Simulation summary

When NaAgO (I4/mmm) (started as I-4m2) is calculated with r2SCAN meta-GGA, the formation energy is -0.9 eV/atom.
We ran r2SCAN meta-GGA on Co2FeSi (Fm-3m, #225) and found that its net magnetic moment is 1.5 μB/atom. Experimentally, it has a net moment of 1.49 μB/atom (at 5 K, by SQUID magnetometry, on a polycrystal).
When post-perovskite CaIrO3 (at 16 GPa) is calculated with GGA-PBEsol, the spin polarisation near the Fermi level is -6.67 %.
When Au2AgSn (P-6m2, #187) (biaxially strained by +1.6% in the (0001) plane) is calculated with r2SCAN meta-GGA, the strain normal to the (0001) plane is -1.989 %.
When PtPd3Ge2Si2 (Pm, #6) (at 6 GPa) is calculated with LAK, the calculated band gap is 0.0 eV.
We ran GGA-PBE on ZrHfMo2Si4 (Pmm2, #25) and found that its formation energy is -0.3 eV/atom.
We ran HSE03 on CsBrF (I4/mmm, #139) and found that its calculated smallest direct gap is 3.802 eV.
We ran PET-OMAD-S (machine-learned potential) on YScGaN3 (P3m1, #156) (biaxially strained by -2% in the (0001) plane) and found that its volume is 11 Å³/atom.
When Dy9Fe2P4 (P4/mbm) is calculated with GGA-PBE, the lattice constant a is 12.88 Å and the lattice constant c is 3.976 Å.
We ran vdW-DF on a two-dimensional (2D) nanosheet of AgBr and found that its calculated smallest direct gap is 2.084 eV.
We ran r2SCAN+D3(BJ)-ATM on MgS (P63mc, #186) and found that its mean electron effective mass is 0.28 m_e.
We ran r2SCAN meta-GGA on GeBi2SeTe3 (Imm2, #44) and found that its density is 6.744 g/cm³, its mean distance to the nearest neighbour is 2.814 Å, its lattice constant a is 6.066 Å, its lattice constant b is 6.174 Å, its lattice constant c is 12.52 Å and its mean distance from the Bi site to its first shell of neighbours is 3.058 Å.
When BiScSeTe2 (R3m) is calculated with PBE+D3(BJ), the density is 6.787 g/cm³, the mean distance to the nearest neighbour is 2.892 Å, the lattice constant a is 4.108 Å, the lattice constant c is 29.54 Å and the mean distance from the Sc site to its 6 nearest neighbours is 2.840 Å.
We ran PET-OMat-S (machine-learned potential) on Mn2ZnAl (P4/mmm, #123) and found that its volume is 13 Å³/atom.
When Cd2NF (P-3m1) is calculated with PET-MAD-S 1.6 (machine-learned potential), the volume is 15 Å³/atom.
When In2CuSn (C2/m, #12) (at 1.5 GPa) is calculated with GGA-PBEsol, the longest distance from Cu to its first shell of neighbours is 2.691 Å and the change in volume is -2.335 %.